[PBEsol] CrB-type niobium monoboride (space group Cmcm, No. 63): calculated band-gap energy = 0.00 eV; vs experiment: band gap 0 eV (B_f, a metal, no gap)
[HSE06] cubic ReSTe (space group F4̄3m, No. 216): calculated band-gap energy = 0.60 eV
[PBEsol0] tetragonal GaBP₂ (space group P4̄m2, No. 115), at p = 4.5 GPa: calculated band-gap energy = 1.55 eV
[HSE06@PBE] fluorite-type strontium fluoride, ε_biax = -3.6% in the (001) plane, all other strains zero: calculated band-gap energy = 9.42 eV
[PBEsol] cubic ZrPtGe (space group F4̄3m, No. 216), uniaxial [110] strain of -1%: calculated band-gap energy = 1.18 eV
[PW91+SOC] diamond cubic tin, uniaxial [111] strain of -2%: calculated band-gap energy = 0.00 eV; vs experiment: unstrained Sn (Fd-3m): band gap 0 eV (at an unstated temperature)
[BLYP] NiRhAl2 (space group P4/mmm): calculated band-gap energy = 0.00 eV
[r²SCAN] tetragonal BaAu₂S₂ (space group I4/mmm, No. 139): calculated band-gap energy = 0.20 eV; vs experiment: BaAu2S2 (I41/amd): band gap 2.49 eV
[LDA] hexagonal HfZrNb₂N₄ (space group P6̄m2, No. 187): calculated band-gap energy = 0.00 eV
[r²SCAN] trigonal SnSi₃ (space group P3m1, No. 156): calculated band-gap energy = 0.15 eV
[LDA (VWN)] hexagonal Ti₂InC (space group P6₃/mmc, No. 194): calculated band-gap energy = 0.00 eV; vs experiment: band gap 0 eV (a metal, no gap)
[GW (G0W0 from PBE)] MgZnO2 (space group P-6m2), -1% biaxial strain in the (0001) plane: calculated band-gap energy = 3.13 eV; vs experiment: MgZnO2 (alloy, P63mc): band gap 4.5 eV (film)
[PBEsol] zincblende gallium antimonide: calculated band-gap energy = 0.00 eV; vs experiment: band gap 0.75 eV (zincblende, 300 K, direct)
[HSE06@PBE] zincblende zinc sulfide, uniaxial [111] strain of -0.5%: calculated band-gap energy = 3.39 eV; vs experiment: unstrained ZnS (zincblende, F-43m): band gap 3.54 eV (300 K, direct)
[PBE0] tetragonal AlBP₂ (space group P4̄m2, No. 115), under uniaxial strain of +2% in the [100] direction, other dimensions fixed: calculated band-gap energy = 2.11 eV
[GW (G0W0 from PBE)] tetragonal Ge₃Si (space group P4̄m2, No. 115): calculated band-gap energy = 0.72 eV
[TPSS] CaF2 (space group Fm-3m): calculated band-gap energy = 7.96 eV; vs experiment: band gap 11.8 eV
[GW (G0W0 from LDA)] NaCl-type sodium bromide, +2% isotropic strain within the (111) plane: calculated band-gap energy = 6.44 eV; vs experiment: unstrained NaBr (NaCl structure, Fm-3m): band gap 7.5 eV
[MS2] hexagonal SiGe (space group P6̄m2, No. 187): calculated band-gap energy = 0.77 eV; vs experiment: Si0.5Ge0.5 (alloy, amorphous): optical gap 1.43 eV (film, hydrogenated a-Si,Ge:H, about 50 at.% Ge, magnetron sputtered, Tauc plot)
[LDA] face-centered cubic iridium, +1.5% isotropic strain within the (001) plane: calculated band-gap energy = 0.00 eV; vs experiment: unstrained Ir (Fm-3m): band gap 0 eV (a metal, no gap)
[PBE0@PBE] tetragonal In₂AlAs₃ (space group I4̄m2, No. 119): calculated band-gap energy = 1.59 eV
[GW (G0W0 from PBE)] brucite MgH₂O₂, at p = 6 GPa: calculated band-gap energy = 8.11 eV
[PBE0] tetragonal lithium cyanamide (space group I4/mmm, No. 139): calculated band-gap energy = 5.66 eV
[HSE06@PBE] orthorhombic InAl₂P₃ (space group Imm2, No. 44): calculated band-gap energy = 2.23 eV
[HSE06@PBE] β-strontium cyanamide (space group R3̄m, No. 166), ε_biax = +1.6% in the (0001) plane, all other strains zero: calculated band-gap energy = 4.29 eV
[LDA] cubic sodium sulfide, -1.5% isotropic strain within the (110) plane: calculated band-gap energy = 2.47 eV
[GW (G0W0 from PBE)] rocksalt magnesium oxide, +1.2% isotropic strain within the (001) plane: calculated band-gap energy = 6.94 eV; vs experiment: unstrained MgO (rock-salt, Fm-3m): band gap 7.8 eV (approximate)
[PBE] tetragonal MgPbS₂ (space group P4/mmm, No. 123): calculated band-gap energy = 0.00 eV
[LAK] MgAl2O4 spinel (space group Fd-3m): calculated band-gap energy = 6.38 eV
[HSE06@PBE] InI (space group Cmcm): calculated band-gap energy = 1.30 eV
[LDA] monoclinic Nb₂As₃P (space group Cm, No. 8): calculated band-gap energy = 0.00 eV
[HSE06] trigonal Al₃NP₂ (space group P3m1, No. 156), -1.6% isotropic strain within the (112̄0) plane: calculated band-gap energy = 0.95 eV